Within r²SCAN+rVV10, Cu(111) under 3% of biaxial tension is found to have a work function of 4.80 eV.

Within r²SCAN+rVV10, Ta(110) with Au on 1/4 of the lattice sites of the first layer (remark: the added element's arrangement is assumed) is found to have a work function of 4.56 eV.

The (10-11) surface of hexagonal niobium silicide (NbSi2) in P6422 (outer planes as cut: Si/NbSi/Nb/NbSi at depths of 0.0/0.5/1.1/1.7 Å) was studied in RPBE//rev-vdW-DF2 (remark: not checked against measurements), where its work function equals 4.34 eV. In experiments on NbSi2 (P6222), the work function is 4.19 eV (298 K).

The (0001) surface of hexagonal zirconium boride (ZrB2) in P6/mmm (AlB2 prototype, asymmetric 17.8 Å slab optimized with 1×1 periodicity, cut across a 1.78 Å interplanar gap, one side ending in Zr and the other in B) was studied in DFT-r2SCAN (remark: r2SCAN probably overstates the clean faces' magnetism), where its work function (on the side cut with Zr outermost) equals 3.57 eV and its work function (on the side cut with B outermost) equals 5.93 eV.

The (0001) surface of Ni2Al3 in P-3m1 (outer planes as cut: Al/Ni/Al/Ni at depths of 0.0/1.0/1.7/2.4 Å, axes: 4.0 × 4.0 × 4.9 Å) was studied in RPBE//rev-vdW-DF2 (remark: not checked against measurements), where its work function equals 4.19 eV.

The (320) surface of cubic intermetallic RuAl in Pm-3m (unreconstructed stepped surface with (110) terraces, edge termination ranked second in stability by PBEsol at midpoint chemical potentials, minimum coordination number 8 (on Ru), Al-deficient by 0.5 atoms per period vs. bulk and terraces) was studied in r²SCAN+rVV10 on rescaled PBEsol geometries (remark: not checked against measurements; run without spin, though a magnetic state lies lower), where its work function equals 4.60 eV.

The (10-12) surface of hexagonal Ru in P63/mmc (non-reconstructed, misoriented from (10-11), terraces capped by a narrowly spaced plane pair, second most energetically favorable edge termination at the PBEsol level, its lowest-coordination site being Ru with 7 nearest neighbors) was studied in LDA on rescaled PBEsol geometries (remark: not checked against measurements), where its work function equals 4.87 eV. Experiment gives Ru (hcp, P63/mmc) a work function of 4.8 eV (polycrystal).

The (9 -1 1)-oriented surface of cubic titanium nitride (TiN) in Fm-3m (unreconstructed stepped surface with (100) terraces, edge termination ranked second in stability by PBEsol at midpoint chemical potentials, minimum coordination number 3 (on Ti), N-deficient by 0.5 atoms per period vs. bulk and terraces) was studied in r²SCAN+rVV10 on rescaled PBEsol geometries (remark: not checked against measurements; run without spin, though a magnetic state lies lower), where its work function equals 3.17 eV.

Within RPBE//rev-vdW-DF2, the (111) surface of Ni2Si in Pnma (outer planes as cut: Ni/Si/Si/Ni2 at depths of 0.0/0.6/0.8/1.0 Å, axes: 5.0 × 3.7 × 7.0 Å) (remark: not checked against measurements) is found to have a work function of 4.53 eV. In the lab, Ni2Si (Pnma) shows a work function of 4.94 eV.

Al(111) with In on 1/4 of the lattice sites of the first layer was studied in r²SCAN+rVV10 (remark: the added element's arrangement is assumed), where its work function equals 4.18 eV.

The (211) surface of VAl3 in I4/mmm (outer planes as cut: Al/Al/Al/V at depths of 0.0/0.4/0.8/1.2 Å, axes: 3.8 × 3.8 × 8.3 Å) was studied in rev-vdW-DF2 (remark: not checked against measurements), where its work function equals 4.37 eV.

The (100) surface of orthorhombic rhodium silicide (Rh2Si) in Pnma (outer planes as cut: Si/Si/Rh/Rh at depths of 0.0/0.3/0.7/1.4 Å, axes: 5.5 × 3.9 × 7.4 Å) was studied in RPBE//rev-vdW-DF2 (remark: not checked against measurements), where its work function equals 4.58 eV.

The (110) surface of CuAl2 in I4/mcm (outer planes as cut: Cu2/Al/Al2/Al at depths of 0.0/0.8/2.1/3.5 Å, axes: 6.0 × 6.0 × 4.9 Å) was studied in r²SCAN+rVV10//rev-vdW-DF2 (remark: not checked against measurements), where its work function equals 4.56 eV.

the pristine rhenium (0001) substrate was studied in PBEsol on r²SCAN+rVV10 geometries, where its work function equals 5.09 eV.

Within DFT-r2SCAN, the (0001) surface of TaN in P-6m2 (WC-type structure, 17.3 Å slab, with a stepped cut in a cell of 2.94 × 5.09 Å) (remark: r2SCAN probably overstates the clean faces' magnetism) is found to have a work function of 5.65 eV. Experiment gives TaN (phase not stated) a work function of 4.3 eV (film, approximate, gate metal).

The (111) surface of orthorhombic zirconium silicide (ZrSi2) in Cmcm (outer planes as cut: Si/Si2/Si/Zr at depths of 0.0/0.8/1.6/1.7 Å, axes: 3.7 × 14.8 × 3.7 Å) was studied in RPBE//rev-vdW-DF2 (remark: not checked against measurements), where its work function equals 4.69 eV. Experiment gives ZrSi2 (Cmcm) a work function of 3.95 eV.

Within LDA on rescaled PBEsol geometries, the (12 5 5)-oriented surface of cubic Mo in Im-3m (stepped surface with (211) terraces, unreconstructed) (remark: not checked against measurements) is found to have a work function of 4.31 eV.

Within RPBE, the (111) surface of Rh is found to have a work function of 4.95 eV.

The (201) surface of orthorhombic hafnium silicide (HfSi) in Pnma (outer planes as cut: HfSi/Si/Si/HfSi at depths of 0.0/0.6/0.9/1.6 Å, axes: 6.9 × 3.8 × 5.2 Å) was studied in r²SCAN+rVV10//rev-vdW-DF2 (remark: not checked against measurements), where its work function equals 4.03 eV.

Within r²SCAN+rVV10//rev-vdW-DF2, the (10-11) surface of hexagonal tantalum silicide (TaSi2) in P6422 (outer planes as cut: Si/Si/Si/Si at depths of 0.0/0.6/0.7/1.3 Å) (remark: not checked against measurements) is found to have a work function of 5.13 eV. Experiment gives TaSi2 (P6222) a work function of 4.71 eV (298 K).

Within optB88-vdW//rev-vdW-DF2, the (110) surface of cubic molybdenum silicide (Mo3Si) in Pm-3n (outer planes as cut: Mo2/Mo2/Mo2/Si2 at depths of 0.0/0.9/1.7/2.6 Å) (remark: not checked against measurements) is found to have a work function of 4.22 eV.

Within r²SCAN+rVV10 on rescaled PBEsol geometries, the (201) surface of cubic intermetallic NiAl in Pm-3m (Al-terminated (100) vicinal, no reconstruction, lowest-energy step termination at mid-range μ in PBEsol, lowest CN = 8 (Al), Al step excess of −0.5 atoms per period over bulk and terrace contributions) (remark: not checked against measurements) is found to have a work function of 4.44 eV. Experiment gives NiAl (Pm-3m) a work function of 4.8 eV (single crystal, (110) face).

The (111) surface of orthorhombic titanium silicide (TiSi2) in Fddd (outer planes as cut: Si/Si/Si/Si at depths of 0.0/0.9/1.2/2.2 Å, axes: 4.8 × 8.3 × 8.5 Å) was studied in optB88-vdW//rev-vdW-DF2 (remark: not checked against measurements), where its work function equals 4.68 eV. In the lab, TiSi2 (Fddd) shows a work function of 3.95 eV.

Within RPBE//rev-vdW-DF2, the (103) surface of NbAl3 in I4/mmm (outer planes as cut: Al/Al/Nb/Al at depths of 0.0/0.6/1.2/1.7 Å, axes: 3.8 × 3.8 × 8.6 Å) (remark: not checked against measurements) is found to have a work function of 4.28 eV.

Within rev-vdW-DF2, the (101) surface of tetragonal intermetallic Al3Ta in I4/mmm (outer planes as cut: Al/Al/Al/Ta at depths of 0.0/0.9/1.8/2.6 Å, axes: 3.8 × 3.8 × 8.6 Å) (remark: not checked against measurements) is found to have a work function of 4.75 eV. When Al3Ta (phase not stated) is measured, the work function is 3 eV (1500 K, approximate).

The (10-10) surface of hexagonal palladium silicide (Pd2Si) in P-62m (outer planes as cut: Si/Pd/Pd2Si/Pd at depths of 0.0/0.4/1.9/3.4 Å) was studied in r²SCAN+rVV10//rev-vdW-DF2 (remark: not checked against measurements), where its work function equals 4.68 eV. In the lab, Pd2Si (P-62m) shows a work function of 5.1 eV.

The (100) surface of TiSi in Pnma (outer planes as cut: Ti/Ti/Si/Si at depths of 0.0/1.0/1.8/2.4 Å, axes: 6.5 × 3.6 × 5.0 Å) was studied in optB88-vdW//rev-vdW-DF2 (remark: not checked against measurements), where its work function equals 3.88 eV.

The (100) surface of cubic cobalt silicide (CoSi2) in Fm-3m (outer planes as cut: Co/Si2/Co/Si2 at depths of 0.0/1.3/2.7/4.0 Å) was studied in rev-vdW-DF2 (remark: not checked against measurements), where its work function equals 4.25 eV. In the lab, CoSi2 (Fm-3m) shows a work function of 4.4 eV.

Within DFT-PBEsol, the (331) surface of Ir in Fm-3m (unreconstructed, vicinal to (111)) (remark: not checked against measurements) is found to have a work function of 5.20 eV. Experimentally, Ir (fcc, Fm-3m) has a work function of 5.3 eV (polycrystal).

Within RPBE, W(110) with Ag on 1/4 of the lattice sites of the first layer (remark: the added element's arrangement is assumed) is found to have a work function of 4.68 eV.

Pt(111) under 1.5% of biaxial compression was studied in RPBE, where its work function equals 5.57 eV.

Within LDA on rescaled PBEsol geometries, the (223) surface of nickel silicide (NiSi2) (unreconstructed fluorite lattice, miscut from (111), terraces capped by a whole Si-Ni-Si triple layer, third most favourable edge in PBEsol with chemical potentials halfway between their limits, 4-coordinate Ni as the most undercoordinated atom, 1 Si atom missing per repeat compared with the bulk and terraces) (remark: not checked against measurements) is found to have a work function of 4.70 eV.